Simulation summary

## Ti3Mo4 in I4/mmm, -0.8% biaxial strain in the (001) plane
PET-MAD-S 1.6 (machine-learned potential) results
energy relative to the unstrained cell: 1.637 meV/atom
mean in-plane stress, positive in tension: -2.062 GPa

## CsHI2 in I4/mcm, #140, [100] axis strained uniaxially by -1.5%
HSE06 hybrid DFT results
theoretical band gap: 4.75 eV

## Bi2MgTe4 in R-3m, #166
rev-vdW-DF2 results
elastic constant C33: 44.31 GPa
elastic constant C44: 24.30 GPa
Poisson's ratio (Hill average): 0.258
hole mass (harmonic mean over directions): 0.224 m_e

## CaCl6Ti in R-3, #148
DFT-LDA results
hole mass (harmonic mean over directions): 0.945 m_e
shear modulus (Hill average): 15.19 GPa
Young's modulus (Hill average): 38.98 GPa
elastic constant C11: 50.05 GPa
elastic constant C12: 15.36 GPa

## AgAu6Ti in C2/m, #12
optPBE-vdW results
formation energy: -0.18 eV/atom

## MgPb2Se4Zn in I-4, #82
GGA-PBEsol results
theoretical band gap: 0.86 eV

## β-tellurium dioxide in Pbca, #61, [001] axis strained uniaxially by +0.8%
HSE06+D3 results
theoretical band gap: 3.46 eV
lab value: unstrained TeO2 (Pbca): optical gap 3.7 eV (optical absorption)

## In2SSe in P21/m, #11
PET-OMAD-S+D3(BJ) (machine-learned potential) results
bulk modulus: 35 GPa

## CuPo2Rb2 in Ibam, #72, biaxial ε∥ = +1%, (001) plane
PET-MAD-S 1.6 (machine-learned potential) results
energy relative to the unstrained cell: 0.720 meV/atom
mean in-plane stress, positive in tension: 0.294 GPa

## rock-salt hafnium nitride in Fm-3m, #225
GGA-PBEsol results
remark: without LO-TO splitting
highest zone-center phonon: 503 cm-1

## B7N5P2 in R3m, #160, biaxial ε∥ = +1.5%, (11-20) plane
r2SCAN meta-GGA results
volume: 7.6 Å³/atom

## dinickel germanide in P-62m, #189, biaxial ε∥ = +1%, (0001) plane
r2SCAN meta-GGA results
volume: 11.7 Å³/atom